Simulation summary

## gallium telluride (GaTe), two-dimensional (2D) nanosheet, biaxial in-plane strain ε = +2.4%
HSE06@PBE results
computed minimum direct energy gap: 2.147 eV

## BiInSb2Te6 [R3m, #160]
r2SCAN+D3(BJ) results
remark: doubtful: the gap is so narrow that the bands may be crossed or inverted
computed minimum direct energy gap: 0.554 eV

## WTe2, sheet, -0.5% biaxial strain in its plane
optB86b-vdW results
computed minimum direct energy gap: 1.192 eV

## NiPS3 [C2/m, #12]
HSEsol results
computed minimum direct energy gap: 2.725 eV
max. atomic spin moment ms: 1.450 μB
measured: band gap = 1.8 eV (monoclinic layered, single crystal, spectroscopic ellipsometry), ordered moment = 1.05 μB (monoclinic layered honeycomb, for Ni, quoted from earlier experiment)

## ordered WTe1.5S0.5, two-dimensional (2D) nanosheet
PW91 results
computed minimum direct energy gap: 1.259 eV

## sodium bismuth fluoride (NaBiF6) [R-3, #148]
DFT-LDA results
remark: doubtful: it relaxed to a cell whose proportions differ from the given one's by over 8%
computed minimum direct energy gap: 2.308 eV

## lead tin bromide (PbSnBr4) [C2/m, #12]
LDA (VWN) results
computed minimum direct energy gap: 2.025 eV

## ZnSnN2 [R-3m]
r²SCAN results
computed minimum direct energy gap: 1.279 eV

## HfZrO3Te, two-dimensional (2D) nanosheet, uniaxial strain εxx = -1%, x ∥ shortest lattice vector
HSE06@PBE results
computed minimum direct energy gap: 2.186 eV

## marcasite FeS2 [Pnnm, #58], (001) biaxial strain, ε = +3%
WC results
computed minimum direct energy gap: 0.831 eV

## AlSbFe2O6 [R3]
GGA-PBE results
computed minimum direct energy gap: 0.181 eV

## ordered Sn0.5Si0.5O2 [P21/c, #14], +1% [100] uniaxial strain
GGA-PBEsol results
computed minimum direct energy gap: 2.013 eV

## anatase TiO2 [I41/amd, #141]
GW (G₀W₀@PBEsol) results
computed minimum direct energy gap: 4.053 eV
measured: smallest direct gap = 3.5 eV (anatase)

## WSSe [P-6m2, #187]
HSE03 results
computed minimum direct energy gap: 1.289 eV
measured: WSSe (alloy, P63/mmc): optical gap = 1.77 eV (1 layer, micro-photoluminescence peak)

## ordered Sn0.25Ge0.75Se [Pm, #6], (001) biaxial strain, ε = +1.5%
HSE06@PBE results
remark: doubtful: the step to a band edge, which was taken from another method's bands, may not hold here
computed minimum direct energy gap: 1.215 eV

## ordered Ga0.5Al0.5Sb [R3m, #160], P = 0.5 GPa
HSE06@PBE results
computed minimum direct energy gap: 0.715 eV

## ordered W0.5Mo0.5S2 [P-6m2, #187]
r²SCAN results
computed minimum direct energy gap: 1.705 eV
measured: W0.5Mo0.5S2 (alloy, P63/mmc): smallest direct gap = 1.86 eV (300 K, A exciton transition energy, exciton binding not added)

## magnesium scandium gallium oxide (MgScGaO4) [R3m, #160], +1% [0001] uniaxial strain
mBJ results
computed minimum direct energy gap: 5.395 eV

## lanthanum scandium sulfide (LaScS3) [Pnma, #62]
GGA-PBE results
computed minimum direct energy gap: 1.733 eV

## bismuth tantalum oxide (BiTaO4) [P-4m2, #115]
HSE06@PBE results
computed minimum direct energy gap: 2.746 eV
measured: BiTaO4 (P-1): band gap = 3.06 eV (powder, UV-vis diffuse reflectance)

## LiAlTi2O6 [Pmm2]
HSE results
computed minimum direct energy gap: 4.656 eV

## ZnGeN2 [P21/c, #14], +2% [100] uniaxial strain
GGA-PBEsol results
computed minimum direct energy gap: 1.421 eV
measured: unstrained ZnGeN2 (Pna21): band gap = 3.2 eV

## yttrium aluminum oxide (YAlO3) [R-3c, #167], R-3c starting geometry
GGA-PBEsol results
computed minimum direct energy gap: 5.112 eV

## defect chalcopyrite ZnGa2Se4, +2% biaxial strain parallel to (001), zero out-of-plane strain
HSE06@PBE results
computed minimum direct energy gap: 2.326 eV
measured: unstrained ZnGa2Se4 (I-4): band gap = 2.47 eV (powder, 295 K, diffuse reflectance)